First-principles data

| compound | symmetry | case | functional | remark | result | measured |
|---|---|---|---|---|---|---|
| TiHf2GeO8 | P2/m, No. 10 | - | GGA-PBEsol | - | calculated widest band gap in the vicinity of the Fermi level 2.167 eV; calculated HOMO-LUMO energy gap ΔE_HL 2.167 eV | - |
| scheelite-type VYO4 | - | neutral vanadium on the Y site, periodic cell with 24 atoms | r2SCANh | doubtful | calculated widest band gap in the vicinity of the Fermi level 2.295 eV | undoped VYO4 (I41/amd): band gap 3.5 eV (host of activated phosphor) |
| CuPN2 | I-42d | Ru substituting for Cu, 1 in 8 | B3LYP | doubtful: the moment doesn't fit the electron count, so bands are partly filled on this k-mesh | calculated widest band gap in the vicinity of the Fermi level 0.484 eV; calculated HOMO-LUMO energy gap ΔE_HL 0.000 eV; total magnetization of the cell 1.5 μB; maximum site-projected spin moment 1.093 μB | - |
| Ga4SnO7 | Pmn21, No. 31 | Al dopant on a Sn site (Al_Sn), substitution level 1/4 | HSE | - | calculated widest band gap in the vicinity of the Fermi level 3.146 eV; calculated HOMO-LUMO energy gap ΔE_HL 0.000 eV | - |
| trigonal Se | - | - | HSE | - | calculated widest band gap in the vicinity of the Fermi level 1.574 eV; calculated HOMO-LUMO energy gap ΔE_HL 1.574 eV | band gap 1.8 eV (grey (trigonal)) |
| LuO2 | C2/m | Ca substituting for Lu, 1 in 8 | r2SCAN+rVV10 | - | calculated widest band gap in the vicinity of the Fermi level 4.463 eV; calculated HOMO-LUMO energy gap ΔE_HL 0.000 eV | - |
| tetragonal ZrOS | - | - | vdW-DF-cx | - | calculated widest band gap in the vicinity of the Fermi level 0.796 eV; calculated HOMO-LUMO energy gap ΔE_HL 0.796 eV | - |
| SnAu2Cs2S4 | Fddd, No. 70 | - | HSE | - | calculated widest band gap in the vicinity of the Fermi level 3.140 eV; calculated HOMO-LUMO energy gap ΔE_HL 3.140 eV | - |
| Fe2LiKCs4F12 | R-3m, No. 166 | Ti dopant on a Fe site (Ti_Fe), substitution level 1/4 | GGA-PBEsol | - | calculated widest band gap in the vicinity of the Fermi level 1.608 eV; calculated HOMO-LUMO energy gap ΔE_HL 0.000 eV | - |
| AlGa4InSb6 | P2, No. 3 | neutral In on the Ga site (In_Ga) (site 2 of 2), periodic cell with 24 atoms | HSE | - | calculated widest band gap in the vicinity of the Fermi level 0.826 eV; calculated HOMO-LUMO energy gap ΔE_HL 0.826 eV | - |
| Zn5S4Te | I-4, No. 82 | neutral H interstitial (H_i), periodic cell with 30 atoms | PBEsol+D3(BJ) | - | calculated widest band gap in the vicinity of the Fermi level 1.142 eV; calculated HOMO-LUMO energy gap ΔE_HL 0.372 eV | - |
| MnRb2Cl5Br | I4mm, No. 107 | - | GGA-PBEsol | - | calculated widest band gap in the vicinity of the Fermi level 0.933 eV; calculated HOMO-LUMO energy gap ΔE_HL 0.933 eV | - |
| GaCoTaLi | F-43m, No. 216 | Hf dopant on a Ta site (Hf_Ta), substitution level 1/8 | HSE | - | calculated widest band gap in the vicinity of the Fermi level 1.515 eV; calculated HOMO-LUMO energy gap ΔE_HL 0.000 eV | - |
| CoCdC2O6 | R-3, No. 148 | Cl dopant on an O site (Cl_O), substitution level 1/24 | HSE | doubtful | calculated widest band gap in the vicinity of the Fermi level 1.708 eV | - |
| orthorhombic CdP2 | - | Ni dopant on a Cd site (Ni_Cd), substitution level 1/8 | DD-PBE0 | - | calculated widest band gap in the vicinity of the Fermi level 0.911 eV | undoped CdP2 (phase not stated): band gap 2.02 eV |
| wolframite-type MoMgO4 | - | - | RS-DDH | - | calculated widest band gap in the vicinity of the Fermi level 4.684 eV; calculated HOMO-LUMO energy gap ΔE_HL 4.684 eV | MoMgO4 (C2/m): optical gap 4.97 eV (the energy at which the edge's Urbach tails converge, from 100 to 500 K, by optical absorption, on a single crystal) |
| Al3GaMg2O8 | R3m, No. 160 | - | vdW-DF2 | - | calculated widest band gap in the vicinity of the Fermi level 3.666 eV; calculated HOMO-LUMO energy gap ΔE_HL 3.666 eV | - |
| ZnHgCd2Te4 | Pm, No. 6 | neutral Te vacancy (V_Te) (next to 3 Cd and 1 Zn), periodic cell with 32 atoms | HSE | - | calculated widest band gap in the vicinity of the Fermi level 1.514 eV; calculated HOMO-LUMO energy gap ΔE_HL 1.514 eV | - |
| In3Sc4N7 | R3, No. 146 | C dopant on a N site (C_N) (site 2 of 3), substitution level 1/14 | optB88-vdW | - | calculated widest band gap in the vicinity of the Fermi level 1.508 eV; calculated HOMO-LUMO energy gap ΔE_HL 0.000 eV | - |
| Zn3Cd2Mg3O8 | Pm, No. 6 | - | HISS | - | calculated widest band gap in the vicinity of the Fermi level 3.041 eV; calculated HOMO-LUMO energy gap ΔE_HL 3.041 eV | - |
| Ca4Al6O13 | I-43m | Se substituting for O (3-fold site), 1 in 26 | DFT-LDA | - | calculated widest band gap in the vicinity of the Fermi level 3.130 eV; calculated HOMO-LUMO energy gap ΔE_HL 3.130 eV | - |
| orthorhombic GaLaO3 | - | - | RS-DDH | - | calculated widest band gap in the vicinity of the Fermi level 5.865 eV; calculated HOMO-LUMO energy gap ΔE_HL 5.865 eV | band gap 4.4 eV (orthorhombic perovskite) |
| Al2In2Sc3N7 | R-3m, No. 166 | Zn dopant on an In site (Zn_In), x_Zn = 16.7% | HSE | - | calculated widest band gap in the vicinity of the Fermi level 1.426 eV; calculated HOMO-LUMO energy gap ΔE_HL 0.000 eV | - |
| Ga3In5TeSe7 | Pm, No. 6 | - | revTPSS | - | calculated widest band gap in the vicinity of the Fermi level 0.659 eV; calculated HOMO-LUMO energy gap ΔE_HL 0.659 eV | - |